Simulation summary

[DFT-PBEsol] BaCaSi4 in C2221, +2.25% biaxial strain in the (010) plane: lattice constant a = 9.309 Å, unit-cell parameter b = 9.192 Å, cell parameter along the c axis = 6.670 Å, ρ_calc = 3.372 g/cm³, mean distance to the closest neighbouring atom = 2.665 Å, d_min(Ba–first shell) = 3.261 Å
[DFT-PBEsol] HgSnSeTe in Pm: average volume per atom = 27.0 Å³ per atom
[DFT-PBE] Sn₂SrPbO₆ in I4̄2m: formation enthalpy = -1.77 eV per atom
[DFT-PBEsol] ordered Sc₀.₅In₀.₅N in R3̄m: hole effective mass mh* harmonically averaged over directions = 0.403 m_e, GH = 109.9 GPa, modulus of elasticity (Hill average) = 277.7 GPa, elastic stiffness coefficient c11 = 383.9 GPa, elastic stiffness coefficient c12 = 114.3 GPa
[PET-OMat-S (machine-learned potential)] L12 FeNi₃: average volume per atom = 11.0 Å³ per atom; vs experimental value: volume 11.14 Å³/atom (diffraction)
[DFT (r2SCAN)] ThGeSe in I4/mmm, -1.2% uniaxial strain along [100]: average volume per atom = 24.1 Å³ per atom
[rigid-ion Morse (force field)] NiO in R-3m, +1% biaxial strain in the (11-20) plane: average volume per atom = 9.3 Å³ per atom; vs experimental value: unstrained NiO (Fm-3m): volume 9.12 Å³/atom (diffraction)
[HSE06@PBE] GaInS₃ in Cm, ε_biax = +1.5% in the (010) plane: calculated smallest valence-to-conduction band gap at the same k-point = 1.947 eV; vs experimental value: unstrained GaInS3 (P61): band gap 2.73 eV (imaging spectroscopic ellipsometry)
[GFN1-xTB (tight binding)] ordered AlAs₀.₇₅Sb₀.₂₅ in R3m, ε_biax = -2% in the (0001) plane: wavenumber of the lowest-lying optical phonon at the Brillouin zone centre (negative if imaginary) = -32.48 cm-1
[DFT (r2SCAN)] half-Heusler FeVSb, constrained to the NbFeSb lattice: wavenumber of the lowest-lying optical phonon at the Brillouin zone centre (negative if imaginary) = 183.0 cm-1
[PBE+D3(BJ)] ordered PtS₀.₇₅Se₀.₇₅Te₀.₅ in Pm, +3% strain applied along the [100] axis: average volume per atom = 20.4 Å³ per atom
[BLYP] Sn₄PbTe₅ in I4/mmm (remark: doubtful: it includes the strain energy of another functional's geometry): formation enthalpy = -0.27 eV per atom
[PET-OMat-S+D3(BJ) (machine-learned potential)] CdI2-type hafnium disulfide, ε_biax = +1% in the (0001) plane: energy relative to the unstrained structure = 2.184 meV/atom, ⟨σ∥⟩ (tension positive) = 1.629 GPa
[PBE+D3] wurtzite AlP in P63mc, at 0.5 GPa: calculated energy band gap = 1.94 eV; vs experimental value: AlP (F-43m) at ambient pressure: band gap 2.45 eV (300 K, indirect absorption edge)
[DFT (LDA)] beta-LiAsSe₂ (remark: doubtful): electron band mass = 0.27 m_e
[PET-MAD-S 1.6 (machine-learned potential)] Re₂TiTa in P2/m: GH = 81.88 GPa, modulus of elasticity (Hill average) = 215.6 GPa, Poisson's ratio νH in the Hill approximation = 0.317, longitudinal wave velocity of the polycrystalline aggregate = 4.378 km s⁻¹, shear sound speed (polycrystalline) = 2.268 km s⁻¹, θD from elastic constants = 302.0 K